Computed values

## Ta3NbCo8 in P-4m2, neutral Nb-on-Ta antisite (next to 12 Co and 4 Ta), 24-atom cell
N12 results
DOS near E$_F$ (about ±0.4 eV): 1.588 states/eV per atom
spin polarisation in the vicinity of the Fermi level: -3.80 %
cell spin magnetic moment: 1.966 μ_B
maximum spin magnetic moment on a single atom: 0.144 μ_B

## cubic Pd$_3$V in Pm$\bar{3}$m, No. 221, (111) facet, 4.4 Å thick
LDA results
remark: doubtful: it includes the strain energy of another functional's geometry
surface energy γ: 2.11 J m⁻²

## TiSn2S2Te3Se in Cm
r2SCAN+D3(BJ) results
E$_{form}$: -0.54 eV/atom

## orthorhombic AlZn$_2$Cu in Pmmn, No. 59, (100) facet, 8.6 Å thick
HISS results
computed E$_g$: 0.00 eV

## Dion–Jacobson layered perovskite Nb$_3$Ba$_2$CsO$_{10}$
r²SCAN results
lattice parameter a: 3.977 Å
c: 15.76 Å
lab value: a = 3.977 Å (neutron powder diffraction)

## orthorhombic copper germanate, germanium-site nickel, 1 out of 6
r2SCAN+rVV10 results
remark: not the ground state; doubtful
substitution energy: 3.48 eV

## Rh2O3(II)-type ferric oxide in Pbcn, No. 60, iron-site nickel, 1 out of 16
HSE06 results
remark: doubtful: the run may have ended in a false, metastable or unconverged electronic or spin state
computed largest eigenvalue gap in the neighborhood of the Fermi level: 1.670 eV
computed E$_{LUMO}$ − E$_{HOMO}$: 1.670 eV
cell spin magnetic moment: 52 μ_B
maximum spin magnetic moment on a single atom: 4.152 μ_B
lab value: undoped Fe2O3 (R-3c): band gap 2.1 eV (300 K)

## rock-salt indium arsenide, indium-site lead, 1 out of 16
PBEsol results
lattice parameter a: 5.670 Å
mean dopant–neighbour distance over the 6 closest atoms: 2.928 Å
ΔV/V (per-atom volumes): 0.718 %

## Sn3S4Se2 in C2/m, sheet, 1 layer
rev-vdW-DF2 results
E$_{form}$: -0.38 eV/atom

## SrRuSn3 in I4mm, Al substituting for Sn (6-fold site), 1 in 15
r2SCAN+rVV10+SOC results
remark: doubtful: the cells may differ in a second way, such as a distortion that only some of them made, so their differences needn't come from the stated change
DOS near E$_F$ (about ±0.4 eV): 0.553 states/eV per atom

## monoclinic NbZr$_5$B$_3$C$_2$ in C2/m, No. 12
r²SCAN results
volume: 14.8 A^3/atom

## tetragonal FeIrCaGe$_2$ in I$\bar{4}$m2, No. 119
PET-OMat-S (machine-learned potential) results
remark: without LO-TO splitting
highest-frequency Γ mode without LO–TO splitting: 272 cm^-1